Simulation summary

With DFT (PBEsol), we obtain for BeAgVO4 (I-4) a bulk modulus of 79 GPa. With PBEsol+DMFT, we obtain for rhombohedral Mo1 O2 V1 (#166) a largest lasting moment of a d shell in the paramagnet of 0.531 μB, a largest instantaneous moment of a d shell of 1.790 μB and a mass enhancement of the quasiparticles of 1.571. Calculations on orthorhombic Cu3 Nb2 (#71) with r2SCAN+SOC yield a volume of 14.2 Å³/atom. With DFT-LDA, we obtain for Hf2BSe MAX phase (lattice fixed to that of Hf2CSe) a density of states within about 0.2 eV of the Fermi level of 0.424 states/eV per atom. Calculations on tetragonal ordered CoNiGe0.5Si0.5 (#99) with PBEsol+DMFT yield a largest lasting moment of a d shell in the paramagnet of 0.457 μB, a largest instantaneous moment of a d shell of 1.430 μB and a mass enhancement of the quasiparticles of 1.617. Calculations on Ag2AsOF5 (Imm2) with DFT (r2SCAN) (remark: without LO-TO splitting) yield a highest zone-center phonon frequency of 813 cm-1. With DFT (PBEsol), we obtain for rhombohedral ordered Ba3Mg0.5Zn0.5S4 (#155) a volume of 28.4 Å³/atom. With MACE-MPA-0 (machine-learned potential), we obtain for rhombohedral Al1 B2 Lu1 O6 (#148) a formation energy of -3.10 eV/atom. With OFR2, we obtain for orthorhombic Si6 V2 W1 (#21) (remark: doubtful: it includes the strain energy of another functional's geometry) a formation energy of -0.39 eV/atom. Calculations on tetragonal ordered Mo0.5W1.5Nb (#123) with DFT (r2SCAN) yield a lattice constant a of 3.200 Å, a lattice constant c of 9.642 Å, a density of 14.01 g/cm³ and a mean distance to the nearest neighbour of 2.764 Å. With DFT (r2SCAN), we obtain for monoclinic As1 In5 N2 P1 Sb1 (#8) a volume of 22.9 Å³/atom. Calculations on Ca2PtH4 (I4/mmm) with hybrid DFT (HSE06) yield a calculated band gap of 0.42 eV. Calculations on pyrite-type PtSb2 (#205) with HISS yield a volume of 22.3 Å³/atom. When PtSb2 (Pa-3) is measured, the volume is 22.28 Å³/atom (diffraction). Calculations on rhombohedral Ni4 Ru1 (#166) with PBEsol+SOC yield a density of states within about 0.2 eV of the Fermi level of 1.748 states/eV per atom, a largest spin moment on one atom of 0.598 μB and a largest orbital moment on one atom, in size of 0.049 μB. With DFT (PBEsol), we obtain for trigonal Cd2 Se1 Te2 Zn1 (#156) an elastic Debye temperature of 184.2 K. With r2SCAN+rVV10, we obtain for rhombohedral ordered MnS0.2Se0.6Te0.2 (#160) (remark: not the ground state) a calculated band gap of 0.26 eV.